First-principles data

With vdW-DF-cx, we obtain for hexagonal-diamond germanium (P63/mmc) a G_Hill of 40.07 GPa, an E_VRH of 98.83 GPa, a single-crystal elastic constant C11 of 120.7 GPa, a single-crystal elastic constant C12 of 37.23 GPa, a single-crystal elastic constant C13 of 22.71 GPa and a single-crystal elastic constant C33 of 149.7 GPa. As measured, Ge (Fd-3m) has a shear modulus of 53 GPa and a Young's modulus of 128 GPa.
With PBE, we obtain for In2GaAlO6 (P-6m2) a cell volume per atom of 11.6 Å³/atom.
Calculations on SnNF (F-43m) with PET-MAD-S 1.6 (machine-learned potential) yield a compression modulus of 166 GPa.
Calculations on MoReTe4 (P-6m2) (at 2 GPa) with rVV10 yield a lattice constant a of 3.615 Å, a c lattice constant of 13.57 Å, a ρ of 8.573 g cm⁻³, an average nearest-neighbor distance of 2.741 Å, a distance from molybdenum to the closest atom in its first coordination shell of 2.762 Å and a maximum distance from Mo to its first-shell neighbors of 2.762 Å.
With PBEsol, we obtain for InAlN2 (P3m1) (at 20 GPa) (remark: doubtful) a static relative permittivity of 9.5.
With SevenNet-l3i5 (machine-learned potential), we obtain for ordered Ta0.5Nb0.5 (Cmmm) a cell volume per atom of 18.3 Å³/atom.
Calculations on PbGeCTe (R3m) with revTPSS (remark: doubtful: it includes the strain energy of another functional's geometry) yield an E_form of 0.71 eV per atom.
With PBE, we obtain for Zr3GeO8 (C2/m) a me* of 0.62 mₑ.
With PET-OMat-S (machine-learned potential), we obtain for cubic calcium difluoride a cell volume per atom of 14.0 Å³/atom. In experiments on CaF2 (Fm-3m), the volume is 13.59 Å³/atom (diffraction).
With PBE, we obtain for PbHfO3 (Pm-3m) (on the lattice of PbTiO3) a computed direct band gap of 2.475 eV. Experimentally, unstrained PbHfO3 (perovskite, Pbam) has a band gap of 3.4 eV (optical measurement).
Calculations on Na7LiB4O10 (P1) with PBE yield a me* of 0.54 mₑ.
With PET-OMAD-S (machine-learned potential), we obtain for Ti7NbN8 (C2/m) (+2% uniaxial strain along [100]) a cell volume per atom of 9.5 Å³/atom.
With GFN1-xTB (tight binding), we obtain for ordered CGe0.5Si0.5 (C2/m) a density of states within about 0.2 eV of the Fermi energy of 0.205 states/eV per atom.
With PBE, we obtain for Ti4Pt3NiSi8 (Pm) (+1% uniaxial strain along [001]) a maximum distance from Pt to its first-shell neighbors of 2.915 Å and an average lateral strain of -0.342 %.
Calculations on MnGeO4 (Cmmm) with revPBE (remark: not the ground state) yield a net spin moment of 0.50 μB per atom.
Calculations on a sheet of V2O5 with PBE yield a lattice constant a of 3.555 Å, a unit cell dimension b of 6.349 Å, an average nearest-neighbor distance of 1.703 Å, a vertical height h between the lowest and highest atoms of 7.102 Å and a distance from vanadium to the closest atom in its first coordination shell of 1.574 Å.
Calculations on CaTiMoO6 (P312) (uniaxial strain ∥ [0001]: +2%, transverse dimensions constant) with LAK yield a computed energy band gap of 3.11 eV.
With PBEsol, we obtain for Ge3Si (P63mc) (-0.8% biaxial strain in the (0001) plane) a lattice constant a of 3.935 Å, a c lattice constant of 13.04 Å, a ρ of 4.674 g cm⁻³, an average nearest-neighbor distance of 2.407 Å, a distance from silicon to the closest atom in its first coordination shell of 2.397 Å and a maximum distance from Si to its first-shell neighbors of 2.406 Å.
Calculations on an isolated sheet of YZrCl2 (in-plane εxx = εyy = +3.6%) with PBE (remark: without LO-TO splitting) yield a highest Γ-point phonon frequency of 276 cm⁻¹.
With r2SCAN, we obtain for β′-AgZn (Pm-3m) a density of states within about 0.2 eV of the Fermi energy of 0.230 states/eV per atom, an avg. Fermi velocity vF of 15.68 10⁵ m/s, a G_Hill of 24.69 GPa, an E_VRH of 68.89 GPa, a single-crystal elastic constant C11 of 115.2 GPa and a single-crystal elastic constant C12 of 106.2 GPa. Measurements on AgZn (Pm-3m) find a C11 of 101.9 GPa (ultrasonic pulse-echo data of Matsuo 1980).
With PBEsol, we obtain for Li2CaSiO4 (P3121) a me* of 0.62 mₑ.
Calculations on Co (Fm-3m) with LAK yield a net spin moment of 1.88 μB per atom. Experimentally, it has a saturation moment per atom of 1.7 μB (close-packed cubic).
Calculations on Pt6AgZn (P4/mmm) (+1% uniaxial strain along [100], other dimensions held) with PET-OMAD-S (machine-learned potential) yield an E_strained − E_unstrained of 1.275 meV/atom and an axial stress under uniaxial loading (tensile positive) of 2.716 GPa.
With PET-OMAD-S (machine-learned potential), we obtain for hcp hafnium metal (P63/mmc) (+1.5% biaxial strain parallel to (10-10), zero out-of-plane strain) an E_strained − E_unstrained of 6.597 meV/atom and a half-trace of the in-plane stress tensor (compression negative) of 3.183 GPa.